First-principles data

crystal, symmetry, case, theory, remark, result, measured
CaSn2Te3, P-3m1, "(10-10) surface, 11.6 Å film", MACE-MPA-0 (machine-learned potential), -, surface energy 0.3 J/m2, -
Al₃C₄Y₅, P4/mbm, "P_C center (next to 1 Al), 1-in-16 replacement", r2SCAN+SOC, doubtful: it includes the strain energy of another functional's geometry, substitution energy -0.8 eV, -
C₆Hf₂MoTa₅, P1, -, MS-B86bl, -, density of states within about 0.4 eV of the Fermi level 0.284 states/eV per atom, -
MgZnSi2O6, C2/c, "Cd substituting for Zn, 1 in 4", DFT (PBEsol), -, theoretical widest gap near the Fermi level 3.724 eV; theoretical gap between filled and empty levels 3.724 eV, -
CuS₃ScSn, P2₁/m, "Pb_Cu center, 1-in-6 replacement", DFT (r2SCAN), -, change in volume per atom 9.341 %, -
Pb₃S₂Se (100) surface, P2₁/m, 14.6 Å thick film, DFT (PBEsol), -, electron affinity 4.1 eV, -
AuRuTa (110) surface, I4mm, 11.7 Å thick film, DFT (PBEsol), -, work function 4.9 eV, -
Hf4ZrS10, C2/m, "As substituting for S (site 1 of 5), 5% As", TASK, doubtful, net spin moment of the cell 0.333 μB; largest spin moment on one atom 0.083 μB, -
Ge₂La₃Pt₄, C2/m, "V_La⁰ center (site 1 of 2), 27 atoms/cell", hybrid DFT (HSE06), doubtful: the cell's symmetry or starting geometry may have kept it from a lower structure, density of states within about 0.4 eV of the Fermi level 0.511 states/eV per atom, -
Cl₆KRb₂Rh, P-3m1, "S_Cl center, 1-in-18 replacement", hybrid DFT (HSE06), -, lattice constant a 7.219 Å; lattice constant c 7.647 Å; mean distance from the doped site to its nearest neighbour 2.230 Å; change in volume per atom 0.638 %, -
AsIn₅P₂Sb₂, I-4m2, "Sn_In center (next to 2 P and 2 Sb), 1-in-25 replacement", r2SCAN+rVV10, "doubtful: the k-mesh, or the interpolation on it, may be too coarse", substitution energy 0.9 eV, -
Au₂MgSc₃, Pmc2₁, "Sn_Mg center, 1-in-4 replacement", DFT-LDA, doubtful: it includes the strain energy of another functional's geometry, substitution energy -0.4 eV, -
BaO₄W, C2/c, "Ir_W center, 1-in-4 replacement", MS0, -, net spin moment of the cell 1 μB; largest spin moment on one atom 0.441 μB, -
PbBi2SnO6, R-3, "neutral Sn-on-Bi antisite, 40-atom cell, from the pure elements", OFR2, "doubtful: the cells may differ in a second way, such as a distortion that only some of them made, so their differences needn't come from the stated change", formation energy 0.0 eV, -
AgCaPdSi₂ (100) surface, I-4m2, 4.2 Å thick film, HSEsol, doubtful: it includes the strain energy of another functional's geometry, surface energy 1.1 J/m2, -
AuNSr₂ (11-20) surface, R-3m, 5.7 Å thick film, rev-vdW-DF2, -, work function 2.9 eV, -
CoIr, R-3m, -, hybrid DFT (HSE06), -, theoretical band gap 0.0 eV, -
CdS (010) surface, Pmmn, 19.1 Å thick film, hybrid DFT (HSE06), -, electron affinity 4.1 eV, "CdS (P63mc): electron affinity = 4.8 eV (single crystal, photoemission)"
AlIr₂SrTa (100) surface, I-4m2, 4.2 Å thick film, DFT (r2SCAN), -, work function 3.6 eV, -
Fe3Pt2Ni, C2/m, "(100) surface, 12.8 Å film", hybrid DFT (HSE06), -, density of states within about 0.2 eV of the Fermi level 0.374 states/eV per atom; spin polarisation near the Fermi level -33.92 %; largest spin moment on one atom 3.485 μB, -
Ni2CuIn, I-4m2, "(100) surface, 9.3 Å film", hybrid DFT (HSE06), -, work function 4.3 eV, -
Mo₄TaW₄ (100) surface, I4/mmm, 14.2 Å thick film, DFT (r2SCAN), -, density of states within about 0.2 eV of the Fermi level 0.778 states/eV per atom, -
Al₂AsBi (110) surface, I-42d, 4.3 Å thick film, MS0, -, electron affinity 3.5 eV, -
Al2CO, I-42d, "neutral He interstitial, 32-atom cell, from the pure elements", SevenNet-0 (machine-learned potential), -, formation energy 0.2 eV, -